Simulation summary

compound; symmetry; system; method; remark; result; lab value
zirconium cobalt germanide (ZrCo2Ge3); I4/mmm, tetragonal; biaxially strained by -3% in the (001) plane; DFT-r2SCAN; -; "density of states within about 0.4 eV of the Fermi energy 0.591 states/eV per atom; E_strain 21.50 meV/atom; average in-plane stress (tensile positive) -7.273 GPa"; -
intermetallic CoCu; Pm-3m, cubic; -; DFT-PBEsol; without LO-TO splitting; maximum zone-center phonon frequency (no LO-TO splitting) 283 cm^-1; -
C2As2F12N2Te4; P21/c; at 4 GPa; BEEF-vdW; -; atomic volume 17.0 A^3/atom; -
strontium iron zirconium oxide (SrFe2ZrO6); P4/mmm, tetragonal; -; DFT-PBEsol; -; "density of states within about 0.2 eV of the Fermi energy 0.524 states/eV per atom; spin polarisation in the vicinity of the Fermi level -53.89 %; largest local magnetic moment (spin contribution) 1.838 Bohr magnetons"; -
intermetallic UCoGa; P-62m, hexagonal; -; DFT-r2SCAN; doubtful; "density of states within about 0.2 eV of the Fermi energy 0.725 states/eV per atom; spin polarisation in the vicinity of the Fermi level 9.65 %; GH 52.45 GPa; VRH-averaged elastic modulus E 137.7 GPa; elastic stiffness coefficient c11 165.0 GPa; elastic stiffness coefficient c12 86.02 GPa"; -
Re2Pt2Se5Te3; P3m1, trigonal; -; rVV10; -; formation energy per atom -0.04 eV atom⁻¹; -
barium strontium magnesium germanide (Ba4Sr3MgGe4); Pm, monoclinic; using the Ba4Sr3MgSi4 cell parameters; evGW0@r²SCAN; -; calculated Eg^dir 0.225 eV; -
GeSb3; R-3m, rhombohedral; -; DFT-HSE06; -; density of states within about 0.2 eV of the Fermi energy 0.265 states/eV per atom; -
hafnium palladium arsenide (Hf2PdAs4); P-4m2, tetragonal; [110], [001] shear strain component = +0.75%; PET-OMAD-S (machine-learned potential); -; "E_strain 0.193 meV/atom; shear component of the stress tensor 0.457 GPa"; -
indium mercury telluride (In2HgTe2); P2_1/m, monoclinic; -; DFT-PBEsol; -; calculated bandgap energy 0.00 eV; -
BeZn2Te2Se; Cm, monoclinic; -; DFT-r2SCAN; -; formation energy per atom -0.58 eV atom⁻¹; -
VTi4S6Se4; P3m1; -; r²SCAN+rVV10; doubtful: it includes the strain energy of another functional's geometry; formation energy per atom -1.37 eV atom⁻¹; -
InAlPSb; P2_1/m, monoclinic; biaxially strained by -2% in the (001) plane; DFT-HSE06; -; atomic volume 22.1 A^3/atom; -
intermetallic CrRh4RuAl2; P4/mmm, tetragonal; -; SevenNet-l3i5 (machine-learned potential); -; "GH 68.10 GPa; VRH-averaged elastic modulus E 183.6 GPa; elastic stiffness coefficient c11 253.0 GPa; elastic stiffness coefficient c12 154.4 GPa; elastic stiffness coefficient c13 187.8 GPa; elastic stiffness coefficient c33 254.9 GPa"; -
CdHgSSe; P3m1, trigonal; biaxially strained by -2.4% in the (0001) plane; PBEsol+D3(BJ); -; "E_strain 7.370 meV/atom; average in-plane stress (tensile positive) -1.863 GPa"; -
Rb3OsS4; I4/mmm; -; DFT-HSE06; -; largest local magnetic moment (spin contribution) 0.824 Bohr magnetons; -
LiY2OsO6; P21/c; -; DFT-PBEsol; -; largest local magnetic moment (spin contribution) 1.952 Bohr magnetons; -
Pb2SBr2; R-3m, rhombohedral; -; BEEF-vdW; -; electron effective mass m* 0.35 m0; -
okayamalite (Ca2B2SiO7); -; +2% strain along [100], no Poisson relaxation; GLLB-SC; doubtful; directionally averaged hole effective mass (harmonic mean) 6.949 m0; -
Zn2OSe; P4/nmm, tetragonal; -; TPSS; doubtful: it includes the strain energy of another functional's geometry; formation energy per atom -0.87 eV atom⁻¹; -
PbTe3; P4/nmm; -; DFT (LDA); doubtful: it includes the strain energy of another functional's geometry; formation energy per atom -0.10 eV atom⁻¹; -
lithium actinium arsenide (Li3AcAs2); P-3m1, trigonal; -; DFT-r2SCAN; -; electron effective mass m* 0.33 m0; -
CrNi6Sb; P4/mmm; +0.8% uniaxial strain along [110]; DFT-PBEsol; -; "a 3.614 Å; c 7.112 Å; mass density 9.404 g cm⁻³; mean nearest-neighbor separation 2.480 Å; shortest Sb–X distance (X in the first shell) 2.544 Å; longest Sb bond length in the first coordination shell 2.613 Å"; -
C18H14N2S4; P2_1/c, monoclinic; -; HSE06+D3(BJ); -; atomic volume 11.1 A^3/atom; volume 11.28 Å³/atom (295 K, diffraction)
intermetallic TaMo6Cr; Cmmm, orthorhombic; -; SevenNet-0 (machine-learned potential); -; minimum optical phonon frequency ω_min at the Γ point (imaginary modes negative) 89.41 cm^-1; -
Be3Zn3Se5Te; P3m1, trigonal; -; DFT-PBEsol; -; electron effective mass m* 0.16 m0; -
Fe2Ni3Cu; P4/mmm; -; EAM (force field); -; "elastic stiffness coefficient c44 102.2 GPa; VRH Poisson's ratio 0.311; longitudinal acoustic velocity (polycrystalline average) 5.062 km/s; transverse sound velocity vt of the polycrystalline aggregate 2.650 km/s; Debye temperature from elastic wave velocities 392.6 K"; -
CsLaOTe; R3m, rhombohedral; -; DFT-r2SCAN; doubtful; directionally averaged hole effective mass (harmonic mean) 0.523 m0; -
intermetallic MnCo3; P4/mmm, tetragonal; -; MEAM (force field); -; minimum optical phonon frequency ω_min at the Γ point (imaginary modes negative) 103.0 cm^-1; -
magnesium cadmium mercury telluride (MgCd2HgTe4); P3m1, trigonal; -; DFT-PBEsol; -; atomic volume 34.1 A^3/atom; -
C8H6Br4; P-1, triclinic; at p = 8 GPa; PET-OMAD-S+D3(BJ) (machine-learned potential); -; atomic volume 10.4 A^3/atom; C8H6Br4 (P-1) at ambient pressure: volume 14.70 Å³/atom (100 K, diffraction)
MgLaNO; Pca2_1, orthorhombic; -; DFT-PBEsol; -; bulk elastic modulus 97 GPa; -